Calculated properties

Crystal & Symmetry & System & Functional & Remark & Result & experimental value \\
\hline
rhombohedral CsBrF$_2$ & R$\bar{3}$m, no. 166 & - & AM05 & doubtful & direction-averaged hole mass m$_h$ (harmonic mean) 3.788 m₀ & - \\
tetragonal Bi$_2$Ca$_4$O & I4/mmm, no. 139 & ε$_{biax}$ = +3% in the (100) plane & AM05 & - & computed E$_g$ 0.7 eV & - \\
Ba2ZrTiN4 & P4mm & - & HSE06 hybrid DFT & - & volume per atom 17 Å3/atom & - \\
Hf2ZrN & Cmmm & - & HSE12s & - & bulk modulus K 148 GPa & - \\
Zr2Cr2CN3 & Imm2 & - & r2SCAN meta-GGA & - & mean density of states in a window of roughly ±0.2 eV centred on E$_F$ 0.427 states/eV per atom; degree of spin polarisation around E$_F$ 40.05 %; highest spin magnetic moment among all atomic sites 1.523 μB & - \\
orthorhombic InCd$_2$Ag$_3$Ba$_3$Ge$_6$ & F222, no. 22 & - & optB88-vdW & - & computed E$_g$ 0.0 eV & - \\
MoWTl2O8 & Cmmm & - & r2SCAN meta-GGA & - & volume per atom 13 Å3/atom & - \\
tetragonal MoTa$_3$C$_4$ & I4/mmm, no. 139 & - & r2SCAN meta-GGA & - & bulk modulus K 340 GPa & - \\
orthorhombic ordered MgS$_{0.25}$Se$_{0.75}$ & Amm2, no. 38 & - & r2SCAN meta-GGA & - & volume per atom 25 Å3/atom & - \\
β-oxygen (O) & - & - & HSE06+D3(BJ) & doubtful & conduction-band effective mass 3.25 m₀ & - \\
Ir3AgCu2 & P3m1 & +1% biaxial strain in the (10-10) plane & r2SCAN meta-GGA & - & mean density of states in a window of roughly ±0.2 eV centred on E$_F$ 0.798 states/eV per atom; strain energy 3.234 meV per atom; mean in-plane normal stress in the tension-positive convention 4.153 GPa & - \\
tetragonal Ga$_3$Rh$_2$Ru & P4/mmm, no. 123 & - & r2SCAN meta-GGA & - & mean density of states in a window of roughly ±0.2 eV centred on E$_F$ 0.273 states/eV per atom & - \\
trigonal YGeTaO$_6$ & P312, no. 149 & -3% (0001) biaxial strain, out-of-plane dimension fixed & GGA-PBEsol & doubtful & direction-averaged hole mass m$_h$ (harmonic mean) 1.998 m₀ & - \\
trigonal IrScBaO$_6$ & P312, no. 149 & - & MACE-MPA-0 (machine-learned potential) & - & second-order elastic constant C$_{44}$ 27.09 GPa; Poisson's ratio (Hill) 0.346; longitudinal wave velocity of the polycrystalline aggregate 4.449 km/s; polycrystalline transverse sound velocity 2.156 km/s; Debye characteristic temperature from elastic data 284.6 K & - \\
monoclinic FeCuO$_2$ & C2/m, no. 12 & ε$_{biax}$ = +2.4% in the (001) plane & LDA+U & - & highest spin magnetic moment among all atomic sites 4.133 μB & unstrained FeCuO2 (C2/m): ordered moment 4.17 μB (for Fe, 4 K, neutron powder diffraction) \\
monoclinic SbCl$_5$ & P2$_1$/c, no. 14 & P = 1 GPa & r2SCAN+D3(BJ) & without LO-TO splitting & highest optical phonon frequency at Γ 394 cm^-1 & - \\
tetragonal NiPtFe$_6$ & I4/mmm, no. 139 & - & PBEsol+SOC & - & mean density of states in a window of roughly ±0.4 eV centred on E$_F$ 1.329 states/eV per atom; highest spin magnetic moment among all atomic sites 2.461 μB; maximum on-site orbital magnetic moment (absolute value) 0.073 μB & - \\
tetragonal LaNaK$_2$F$_6$ & I4/m, no. 87 & - & PET-MAD-S 1.6 (machine-learned potential) & - & lowest optical-branch frequency at the BZ center (negative for an imaginary mode) -68.36 cm^-1 & - \\
rhombohedral BiSrSbB$_2$O$_7$ & R3, no. 146 & - & HSE06 hybrid DFT & - & conduction-band effective mass 0.58 m₀ & - \\
hexagonal Ne & P6$_3$/mmc, no. 194 & P = 1.5 GPa & HSE06+D3 & - & computed E$_g$ (direct) 15.08 eV; second-order elastic constant C$_{13}$ 8.10 GPa; second-order elastic constant C$_{33}$ 22.90 GPa; second-order elastic constant C$_{44}$ 4.32 GPa; Poisson's ratio (Hill) 0.361 & Ne (fcc, Fm-3m) at ambient pressure: band gap 21.69 eV \\
trigonal Ga$_2$In$_4$Te$_3$Se$_3$ & P3m1, no. 156 & P = 8 GPa & MN12-SX & - & computed E$_g$ (direct) 1.129 eV & - \\
trigonal Zn$_2$Pb$_2$SSe$_3$ & P3m1, no. 156 & - & GLLB-SC & - & conduction-band effective mass 0.46 m₀ & - \\
orthorhombic Ti$_5$Si & Cmmm, no. 65 & - & r2SCAN+SOC & - & ΔH$_f$ -0.3 eV/atom & - \\
hexagonal PdSrO$_3$ & P6$_3$/mmc, no. 194 & lattice fixed to that of BaPdO$_3$ & r2SCAN meta-GGA & - & computed E$_g$ (direct) 2.057 eV & - \\